Calculated properties

ZnMoO4 in P2/c, (001) surface, 4.9 Å film by HSEsol → calculated electronic band gap 4.9 eV [measured: bulk ZnMoO4 (wolframite, P2/c): band gap = 3.22 eV]
Co5Pd in #164, (10-10) face, 6.6 Å thick film by r²SCAN → DOS near E_F (about ±0.2 eV) 0.878 states/eV per atom, spin polarization near E_F -66.66 %, maximum spin magnetic moment on a single atom 2.173 Bohr magnetons
V2Pd2AgAu in #5 by PBEsol (remark: doubtful) → V/N 15 Å^3/atom
Mg3BN3 in P63/m, neutral B-on-N antisite, 28-atom cell by rMS-RPBEl → M_tot per cell 2 Bohr magnetons, maximum spin magnetic moment on a single atom 0.500 Bohr magnetons
NbW2Mo in #71, (010) face, 4.5 Å thick film by r²SCAN+SOC → calculated electronic band gap 0.0 eV
GaAl6BN8 in F-43m, neutral Ga interstitial, 32-atom cell by optPBE-vdW → calculated widest gap in the density of states around E_F 2.175 eV, calculated ε(lowest unoccupied) − ε(highest occupied) 0.000 eV
AuCu3 in #47, point defect V_Au^{0}, simulation box of 32 atoms by r²SCAN → average outward displacement of the defect's nearest neighbors -0.060 angstrom, largest atomic shift in the host crystal 0.128 angstrom
Y4PtAl3 in #25, point defect Ir_Pt, site fraction 1/4 by r²SCAN+SOC → DOS near E_F (about ±0.4 eV) 0.772 states/eV per atom
ZrClBr2 in #63 by LDA (remark: doubtful: it includes the strain energy of another functional's geometry) → E_f -1.8 eV/atom
ScSiSe3 in #148 by rVV10 → E_f -1.0 eV/atom
CaAg2Ga in #166 by PBEsol → bulk elastic modulus 44 GPa
La4MoSeS2Te8 in Cm by mBEEF (remark: doubtful: it includes the strain energy of another functional's geometry) → alloy formation enthalpy from the Amm2 parent compounds La2SeSTe4 and La2MoSTe4 7.731 meV/atom
BaIrAlO6 in #149, (11-20) face, 10.1 Å thick film by r²SCAN → average nearest-neighbor distance 1.914 angstrom, film thickness t from the outermost nuclear positions 10.97 angstrom, minimum nearest-neighbour distance 1.685 angstrom
CuAg3Al4O8 in #166 by PBEsol → mean electronic dielectric constant ε_∞ 5.943, n_avg (long-wavelength limit, mean over directions) 2.438
TiAl2 in I41/amd, Zr substituting for Ti, 1 in 8 by LDA → DOS near E_F (about ±0.4 eV) 0.451 states/eV per atom
BaZrWN4 in #11, (100) face, 10.9 Å thick film by PET-OMAD-S (machine-learned potential) → E_surf 1.0 J/m^2
ordered Sc0.625In0.375N in #47, point defect V_Sc^{0} (site 2 of 2), simulation box of 32 atoms by HSE06 → calculated widest gap in the density of states around E_F 1.687 eV, calculated ε(lowest unoccupied) − ε(highest occupied) 0.000 eV
In5Se in #8 by MACE-MPA-0 (machine-learned potential) → V/N 28 Å^3/atom
InSbSe in #6, 2D form, layer number N = 1 by r²SCAN+D3(BJ) → directionally averaged hole effective mass (harmonic mean) 3.351 m_0
Cu2In2Sb in C2/m, (100) surface, 8.6 Å film by optB86b-vdW → work function φ 4.1 eV
Ba2IrRhSb2F2 in #115 by r²SCAN → DOS near E_F (about ±0.4 eV) 0.463 states/eV per atom, alloy formation enthalpy from the P4/nmm parent compounds BaRhSbF and BaIrSbF -1.204 meV/atom
Y2C in Fd-3m by PBEsol → V/N 22 Å^3/atom [measured: Y2C (R-3m): volume = 22.71 Å³/atom (diffraction)]
HfSbTe in #12 by MS1 → DOS near E_F (about ±0.4 eV) 0.209 states/eV per atom
NiSe2O5 in #15, point defect V_O^{0} (site 1 of 3), simulation box of 32 atoms by TASK → M_tot per cell 0.004 Bohr magnetons, maximum spin magnetic moment on a single atom 1.736 Bohr magnetons
BaAu5 in P6/mmm by SevenNet-l3i5 (machine-learned potential) → E_f -0.4 eV/atom
ordered Ga0.875Al0.125P0.375As0.625 in #8, point defect S_P (site 3 of 3), site fraction 1/6 by r²SCAN+SOC (remark: doubtful: it includes the strain energy of another functional's geometry) → ΔE_sub 0.6 eV
Nb2Se in #12, (100) face, 20.8 Å thick film by r²SCAN → DOS near E_F (about ±0.2 eV) 0.530 states/eV per atom
HgPbO3 in R-3 by MACE-MPA-0 (machine-learned potential) → E_f -0.8 eV/atom
diamond (C), (111) face, H-terminated 10.3 Å slab by HSE06 → calculated E_g (direct) 3.444 eV [measured: bulk C (diamond, Fd-3m): smallest direct gap = 7.3 eV (Γ25'v to Γ15c)]
ScGe in #62 by PET-MAD-S 1.6 (machine-learned potential) → E_f -0.9 eV/atom
HfTaNbWSi2 in #8 by PBEsol → polycrystalline transverse sound velocity 3.033 km/s, θ_D from elastic constants 399.6 K
CoNiSi in #62, (001) face, 7.0 Å thick film by LDA → work function φ 4.8 eV